DFT results

With EAM (force field), we obtain for orthorhombic Mo4W3 (No. 42) (at 4 GPa) an atomic volume of 16 Å3/atom.
With PBEsol+SOC, we obtain for cubic Mn2Zr (No. 227) a calculated VBM–CBM gap of 0.0 eV.
With DFT-r2SCAN, we obtain for orthorhombic CdCu2S2Se2Si (No. 42) a lowest optical phonon frequency at Γ (imaginary shown as negative) of 50.86 cm-1.
With DFT-PBEsol, we obtain for tetragonal Co2EuSb2 (No. 139) a density of electronic states g(E) within roughly 0.2 eV on either side of the Fermi level of 1.321 states/eV per atom, a spin polarization ratio near the Fermi energy of 58.50 % and a highest spin moment of any atom of 6.524 Bohr magnetons.
Calculations on orthorhombic Co5Si3 (No. 65) (at the lattice parameters of Co5Ge3) with PBEsol+DMFT yield a largest screened d-shell local moment in the paramagnetic phase of 0.378 Bohr magnetons, a largest instantaneous d-shell magnetic moment of 1.441 Bohr magnetons and a quasiparticle mass renormalisation of 1.586.
Calculations on rhombohedral Pt2S6Ti (No. 148) with B3PW91 yield a calculated VBM–CBM gap of 2.2 eV.
Calculations on monoclinic FeIrTa2V4 (No. 6) (+1% axial strain in the [010] direction) with DFT-PBEsol yield an atomic volume of 14 Å3/atom.
Calculations on rhombohedral O6PbSr2Zr (No. 146) with SevenNet-0 (machine-learned potential) yield a formation energy per atom of -2.5 eV per atom.
Calculations on hexagonal AlHfTi (No. 194) with TPSS yield a density of electronic states g(E) within roughly 0.2 eV on either side of the Fermi level of 1.081 states/eV per atom.
With DFT-r2SCAN, we obtain for tetragonal Fe5Pt3 (No. 119) (at 1.5 GPa) a density of electronic states g(E) within roughly 0.2 eV on either side of the Fermi level of 0.717 states/eV per atom, a spin polarization ratio near the Fermi energy of -69.72 % and a highest spin moment of any atom of 3.152 Bohr magnetons.
Calculations on Co4Pt4Ni (I4/mmm) with DFT-r2SCAN yield a density of electronic states g(E) within roughly 0.2 eV on either side of the Fermi level of 0.825 states/eV per atom, a spin polarization ratio near the Fermi energy of -50.05 % and a highest spin moment of any atom of 2.036 Bohr magnetons.
Calculations on orthorhombic CS2 (No. 64) with rVV10 yield an atomic volume of 25 Å3/atom.
With DFT-r2SCAN, we obtain for tetragonal C2Hf3 (No. 127) a formation energy per atom of -0.4 eV per atom.
With PET-OMAD-S+D3(BJ) (machine-learned potential), we obtain for rhombohedral InScSe3 (No. 160) an atomic volume of 25 Å3/atom.
With rVV10, we obtain for C14H10Br4FeS9 (P-1) a lattice parameter a of 7.672 angstrom, a cell length b of 8.839 angstrom, a cell length c of 19.42 angstrom, a mass density of 2.345 g cm⁻³, a ⟨dNN⟩ of 1.484 angstrom and a minimum first-shell distance around Fe of 2.358 angstrom.
Calculations on MgAl2SiO6 (R-3) with DFT-PBEsol yield an electron band mass of 0.39 m_0.
Calculations on rhombohedral Al6O12Te (No. 148) with SOGGA11 yield an electron band mass of 0.56 m_0.
Calculations on monoclinic GeLi2Sn3Te6 (No. 12) with PET-OMAD-S (machine-learned potential) yield a lowest optical phonon frequency at Γ (imaginary shown as negative) of 36.57 cm-1.
Calculations on tetragonal GeNbTa (No. 139) with HSE12s (remark: without LO-TO splitting) yield an ω_max(Γ) of 263 cm-1.
Calculations on cubic NaO3U (No. 221) with DFT-r2SCAN yield a highest spin moment of any atom of 0.865 Bohr magnetons. Experimentally, NaO3U (Pnma) has an ordered moment of 0.2 μB (for U, roughly, at a low temperature, by neutron diffraction, on a powder).
With r2SCAN+D3(BJ), we obtain for triclinic C4H5IN2O (No. 2) an atomic volume of 12 Å3/atom. In the lab, it shows a volume of 12.42 Å³/atom (296 K, diffraction).
With DFT-r2SCAN, we obtain for orthorhombic Ag2AsKO4 (No. 23) an isotropic aggregate VS of 1.996 km/s and a Debye temperature ΘD from the average sound velocity of 268.6 K.
Calculations on MoCr4In (F-43m) with HSEsol yield a Hill-averaged Poisson ratio of 0.315, a longitudinal sound speed in the polycrystalline material of 6.703 km/s, an isotropic aggregate VS of 3.482 km/s and a Debye temperature ΘD from the average sound velocity of 495.3 K.
Calculations on triclinic Be2Cd2SSe4Zn (No. 1) (Cm ordering, 42% unlike pairs) with DFT-HSE06 yield a calculated VBM–CBM gap of 2.6 eV.